r2SCAN+rVV10 predicts that ZrVPt2Se8 (space group #10) has an atomic volume of 22.4 Å3/atom. PET-OMat-S (machine-learned potential) predicts that Pd3Au2Al (space group #65) (biaxial ε∥ = -1%, (001) plane) has an atomic volume of 15.9 Å3/atom. PBEsol gives rocksalt cobalt(II) oxide (remark: not the ground state) an atomic volume of 9.0 Å3/atom. Experiment gives it a volume of 9.65 Å³/atom (diffraction). HSE06 predicts that BeCd3TeS3 (space group #38) (remark: doubtful: two programs disagree under PBEsol) has an atomic volume of 24.6 Å3/atom. r2SCAN+D3(BJ) gives C2H6Cl2SSe (space group P21) an atomic volume of 14.0 Å3/atom. When it is measured, the volume is 13.97 Å³/atom (100 K, diffraction). PBEsol gives TiCo2Ge (space group #221) an atomic volume of 12.2 Å3/atom. PBEsol predicts that Sr2CaRuO6 (space group #87) (biaxial ε∥ = -1.6%, (001) plane) has an atomic volume of 13.1 Å3/atom. r2SCAN+SOC predicts that IrSb (space group #225) has an atomic volume of 19.9 Å3/atom.